Simulation summary

[optB86b-vdW] Bi2P2S3 (R-3m): volume = 23 Å³/atom
[r²SCAN+rVV10] CaFe2O4-type SrIn2O4: volume = 13 Å³/atom; vs measured: volume 13.10 Å³/atom (diffraction)
[r²SCAN+rVV10] CuCd2AlSe2S2 (Cm): volume = 24 Å³/atom
[r2SCAN] MgCu2-type ScNi2: volume = 13 Å³/atom; vs measured: volume 13.84 Å³/atom (diffraction)